When antiperovskite Ca<sub>3</sub>PbO [Pm-3m] is calculated with LAK, the atomic volume is 23.4 A^3/atom. When it is measured, the volume is 22.77 Å³/atom (diffraction).
We ran rVV10 on TiMoN<sub>2</sub> (10-10) [P-3m1] (t<sub>film</sub> = 9.7 Å) and found that its workfunction is 4.43 eV.
When a neutral Ni vacancy defect in Pt<sub>3</sub>NiAl<sub>4</sub> [R3] (periodic cell with 32 atoms) is calculated with GGA-PBEsol (remark: doubtful), the mean density of states in a window of roughly ±0.4 eV centred on E<sub>F</sub> is 0.210 states/eV per atom.
We ran PBE+D3 on a neutral In-on-Ga antisite in ordered In<sub>0.5</sub>Ga<sub>0.5</sub>As [P3m1] (36-site supercell, all Δμ = 0 relative to the elemental phases) (remark: doubtful: it includes the strain energy of another functional's geometry) and found that its E<sub>form</sub> is 0.22 eV.
We ran GGA-PBE on cubic perovskite strontium zirconium oxide and found that its largest normal-mode wavenumber at the simulation cell's Brillouin-zone center is 823.1 cm-1.
When MgSnO<sub>2</sub> (010) [P2<sub>1</sub>/m] (t<sub>film</sub> = 7.0 Å) is calculated with PBE0@PBE, the E<sub>vac</sub> − E<sub>CBM</sub> is 2.23 eV.
When AuAlC<sub>2</sub>N<sub>4</sub> (010) [C2/m] (t<sub>film</sub> = 4.8 Å) is calculated with GGA-PBE, the specific surface energy is 0.18 J m-2.
When the (100) surface of α-ZrSi [Pnma] (3.5 Å film) is calculated with GGA-PBEsol, the mean density of states in a window of roughly ±0.2 eV centred on E<sub>F</sub> is 0.805 states/eV per atom.
When a sheet of Sb2SSeI2 [Pmc21] (1 layer) is calculated with PBE+D3(BJ), the cleavage energy is 0.54 J m-2.
When Ag3Cr3Se2STe3 [Cm] is calculated with GGA-PBEsol (remark: doubtful: it includes the strain energy of another functional's geometry), the formation energy referenced to the R3m phases of AgCrSeTe and AgCrSTe is -7.510 meV per atom.
We ran PBE+D3(BJ) on a sheet of TiIrBr<sub>6</sub> [C2] (1-layer-thick film) and found that its valence band maximum below the vacuum level is 4.82 eV.
We ran GGA-PBEsol on SrScSi<sub>4</sub> [I-4m2] and found that its mean density of states in a window of roughly ±0.2 eV centred on E<sub>F</sub> is 0.388 states/eV per atom.